Task: estimate the r2SCAN+D3(BJ) result for 2H-tungsten disulfide (P6_3/mmc, no. 194) (-2.25% strain applied along the [11-20] axis).
Answer: average volume per atom 17.7 A^3/atom
Measurements on unstrained WS2 (P63/mmc) find a volume of 17.68 Å³/atom (diffraction).